Simulation summary

GGA-PBEsol gives tetragonal Zn4PbSe5 (I4/mmm) an energy of formation of -0.35 eV per atom.
PET-OMat-S (machine-learned potential) gives tetragonal ordered BaNi2In1.5Ga0.5 (P-4m2) (remark: without LO-TO splitting) a top optical phonon of 191 cm⁻¹.
GGA-PBEsol predicts that tetragonal ScTe4 (P4/mcc) has a lowest optical phonon at the zone centre (negative if imaginary) of 53.88 cm⁻¹.
r²SCAN+rVV10 predicts that orthorhombic C2Cl4N3P (Cmcm) (at 2 gigapascals) has a volume of 17.1 Å³ per atom.
GGA-PBEsol predicts that cubic molybdenum monocarbide (F-43m) has a density of states within about 0.2 eV of the Fermi level of 0.600 states/eV per atom, a mean Fermi velocity of 3.749 10⁵ m/s and an energy relative to the WC type structure of 683.2 meV/atom.
MS0 predicts that orthorhombic niobium(IV) carbide (Immm) (at the lattice parameters of NbB) has a calculated band gap of 0.00 eV. When unstrained NbC (Fm-3m) is measured, the band gap is 0 eV (a metal, no gap).
LDA predicts that L12 Co3Pt has a density of states within about 0.2 eV of the Fermi level of 1.275 states/eV per atom, a mean Fermi velocity of 3.253 10⁵ m/s, a spin polarisation near the Fermi level of -50.18 % and a largest spin moment on one atom of 1.643 μB.
PET-OMat-S (machine-learned potential) gives tetragonal Mo4NbAl3 (P4/mmm) a volume of 15.9 Å³ per atom.
LDA predicts that ZrSnS2Se2 (P-3m1) (remark: doubtful: it includes the strain energy of another functional's geometry) has an energy of formation of -0.96 eV per atom.
WC predicts that monoclinic BaSCl (C2/m) has a mean electron mass of 0.86 electron masses.
MS0 gives cubic MnV2Ti (Fm-3m) (at the lattice parameters of TiV2Mo) (remark: doubtful) a net moment of 0.75 μB per atom.
TASK gives tetragonal Hg3Pb2Te5 (I-4m2) a mean electron mass of 0.34 electron masses.
MVS gives cubic CrInCs2Cl6 (Fm-3m) (remark: not the ground state) a hole mass (harmonic mean over directions) of 0.229 m_e and a largest spin moment on one atom of 3.078 μB.
r²SCAN predicts that tetragonal AlAg2Ti (P4/mmm) has a net moment of 0.31 μB per atom.
TM gives orthorhombic Sc4C (Cmce) (at the lattice parameters of Sc4O) a density of states within about 0.2 eV of the Fermi level of 1.504 states/eV per atom.
r²SCAN gives tetragonal Ni3Ir2CoSi6 (P4mm) a volume of 12.2 Å³ per atom.
r²SCAN+D3(BJ) predicts that monoclinic ReMoS2Te2 (Cm) has a shortest distance from Mo to its first shell of neighbours of 2.412 Å and a longest distance from Mo to its first shell of neighbours of 2.747 Å.
optPBE-vdW predicts that monoclinic Sc2YLa3O6 (C2/m) (-0.5% uniaxial deformation along [001]) has a density of states within about 0.4 eV of the Fermi level of 0.355 states/eV per atom.
r²SCAN+rVV10 predicts that AlB3N3Sb (P-6m2) (on the lattice of AlB3N3As) has a density of states within about 0.2 eV of the Fermi level of 0.102 states/eV per atom.
r²SCAN predicts that trigonal SnHfS2Te2 (P-3m1) has a density of states within about 0.2 eV of the Fermi level of 0.168 states/eV per atom.
r²SCAN gives cubic RuCs2F6 (Fm-3m) a net moment of 0.22 μB per atom.
r²SCAN gives rhombohedral Ga3Ni4Mg (R-3m) a density of 7.927 g/cm³, a mean distance to the nearest neighbour of 2.451 Å, a lattice constant a of 4.108 Å, a lattice constant c of 20.14 Å and a mean distance from the Ni site to its first shell of neighbours of 2.608 Å.
HSE06+D3(BJ) predicts that α-nitrogen (N) (-2.4% uniaxial deformation along [110]) has a calculated smallest direct gap of 9.381 eV. Measurements on N2 (Pa-3) find an optical gap of 8.5 eV (film, 6 K, VUV absorption).
vdW-DF-cx gives Ir2Si (Fm-3m) a bulk modulus of 279 GPa.